| Crystal | Space group | Case | Functional | Remark | Calculated band gap E_g [eV] | experiment |
|---|---|---|---|---|---|---|
| MnSiN2 | Pna21, No. 33 | spins alternating (001) planes | HSE06 | - | 3.55 | MnSiN2 (Pna21): band gap = 3.5 eV (powder, diffuse reflectance) |
| RuIrNi | P3m1, No. 156 | - | r2SCAN | - | 0.00 | - |
| Ge2BiSbTe5 | P1, No. 1 | P1 order with 56% unlike pairs | revPBE | - | 0.17 | - |
| Sc2GaN3 | P-3m1, No. 164 | - | HSEsol | - | 1.82 | - |
| rock-salt GdAs | - | - | PBEsol | - | 0.00 | - |
| MgAl2N2 | R-3m, No. 166 | - | PBE+D3 | - | 0.64 | - |
| quartz (SiO2) | P3121, No. 152 | -3% biaxial strain in the (0001) plane, other dimensions held | HSE06@PBE | - | 7.88 | unstrained SiO2 (quartz, P3121): band gap = 9.0 eV (approximate) |
| AgLiTe | Pnma | - | PBEsol | - | 0.41 | - |
| Pb2Sn2SeSTe2 | Pm, No. 6 | -0.5% biaxial strain in the (001) plane | LAK | - | 0.58 | - |
| Pb3Zr2SnO9 | P4/mmm, No. 123 | at 3 GPa | SCAN | - | 2.75 | - |
| Cd5Se4Te | I-4m2, No. 119 | - | mBJ | - | 1.66 | CdSe0.8Te0.2 (alloy, P63mc): band gap = 1.56 eV (film, optical absorption) |
| ScTaO4 | P-4m2, No. 115 | - | PBEsol0 | - | 4.78 | - |
| Hg2Mg2S3Se | P3m1, No. 156 | - | mBJ | - | 1.52 | - |
| MoTe2 | - | freestanding sheet | HSE06@PBE | - | 1.68 | - |
| Mn6RuPtC2 | P4/mmm | on the lattice of Mn6RuPtN2 | PBE | doubtful | 0.00 | - |
| InAlS3 | P63/mmc, No. 194 | - | HSE03 | - | 1.75 | - |